trigonal SrSi4O9 [P321] / r2SCAN / volume per atom: 11 A^3/atom
Cs2GeSe3 [C2/m] / r2SCAN+rVV10 / volume per atom: 37 A^3/atom
rhombohedral CdNH3F2 [R3m] / r2SCAN+D4 / volume per atom: 10 A^3/atom
rock salt manganese monoxide / r2SCAN+rVV10 / volume per atom: 11 A^3/atom; vs experiment: volume 10.97 Å³/atom (diffraction)
triclinic Nb4KrF22 [P1] / r2SCAN+rVV10 / volume per atom: 15 A^3/atom
rhombohedral Nb3C2O2 [R-3m] / r2SCAN / volume per atom: 12 A^3/atom
orthorhombic sodium trichloromercurate [Pnma] / r2SCAN+rVV10 / volume per atom: 26 A^3/atom
monoclinic FeSbSe [P21/c] / optB88-vdW / volume per atom: 18 A^3/atom
Ni2GaO2(BO3) [Pbam] / HSE06 / volume per atom: 9 A^3/atom; vs experiment: volume 9.27 Å³/atom (diffraction)
Hf15Ti4C16As4 [R-3m] / r2SCAN+rVV10 / volume per atom: 13 A^3/atom
monoclinic ordered W0.5Mo0.5O3 [P2/m] / r2SCAN+U / volume per atom: 14 A^3/atom
TiMoAl2Si2 [Amm2] / r2SCAN / volume per atom: 15 A^3/atom